[GW (G₀W₀@r2SCAN)] KCdAs₃O₆ in P3, No. 143: theoretical band gap = 4.1 eV
[r2SCAN+rVV10] Na2Ti3S6 in R-3: theoretical band gap = 0.0 eV
[HSE06 hybrid DFT] K₂TlCl₃ in C2/m, No. 12: theoretical band gap = 4.6 eV
[HSE06+D3] LuCl₃ (lutetium chloride) in P6₃/mmc, No. 194: theoretical band gap = 4.7 eV
[DD-r2SCANH with spin-orbit coupling] NaPaKr2Cl6 in P312: theoretical band gap = 6.9 eV
[an optimally tuned hybrid with spin-orbit coupling] LiCuO₂ in P2₁/c, No. 14: theoretical band gap = 2.0 eV
[HSE06 hybrid DFT] W₂O₃(BO₃)₂ in Pc, No. 7: theoretical band gap = 3.9 eV
[HSE06 hybrid DFT] CaSnO₃ (calcium stannate) in R-3, No. 148: theoretical band gap = 4.8 eV [observed: band gap 4.4 eV (powder, optical absorption)]
[HSE06 hybrid DFT] half-Heusler ThRhSb: theoretical band gap = 1.2 eV
[r2SCAN meta-GGA] Sr(N₃)₂ (strontium azide) in I4₁/amd, No. 141: theoretical band gap = 4.1 eV
[HSE06 hybrid DFT] Rb₂NaAu₃Sb₂ in R-3m, No. 166: theoretical band gap = 1.4 eV
[r2SCAN meta-GGA] YRh₃H in Pm-3m, No. 221: theoretical band gap = 0.0 eV